{"formula": "C6H12AgN2O8", "sg": "P-1", "case": "at 8 GPa", "xc": "r²SCAN+D3(BJ)", "cell volume per atom [Å3/atom]": 7}
{"formula": "HfRh", "sg": "Pmma, No. 51", "xc": "HSEsol", "cell volume per atom [Å3/atom]": 17, "measured": "HfRh (Pm-3m): volume = 16.80 Å³/atom (diffraction)"}
{"formula": "CdInPt₁₀", "sg": "Cmmm, No. 65", "xc": "PET-MAD-S 1.6 (machine-learned potential)", "cell volume per atom [Å3/atom]": 16}
{"formula": "Ba₃Mg₄Sr", "sg": "P4/mmm, No. 123", "case": "under uniaxial strain of +1.5% in the [001] direction", "xc": "PBEsol", "cell volume per atom [Å3/atom]": 38}
{"formula": "C₁₀H₁₂Br₂CuN₄O₂", "sg": "P1̄, No. 2", "case": "at p = 1 GPa", "xc": "r²SCAN+D3(BJ)-ATM", "cell volume per atom [Å3/atom]": 10, "measured": "C10H12Br2CuN4O2 (P-1) at ambient pressure: volume = 10.84 Å³/atom (123 K, diffraction)"}
{"formula": "Al₈As₃P₅", "sg": "Amm2, No. 38", "xc": "PET-OMat-S (machine-learned potential)", "cell volume per atom [Å3/atom]": 22}
{"formula": "Se₈Zr₅", "sg": "R3̄m, No. 166", "xc": "vdW-DF3-opt2", "cell volume per atom [Å3/atom]": 23}
{"formula": "C₁₆H₃₀Si₂", "sg": "P1̄, No. 2", "case": "at p = 0.5 GPa", "xc": "rVV10", "cell volume per atom [Å3/atom]": 9, "measured": "C16H30Si2 (P-1) at ambient pressure: volume = 9.78 Å³/atom (178 K, diffraction)"}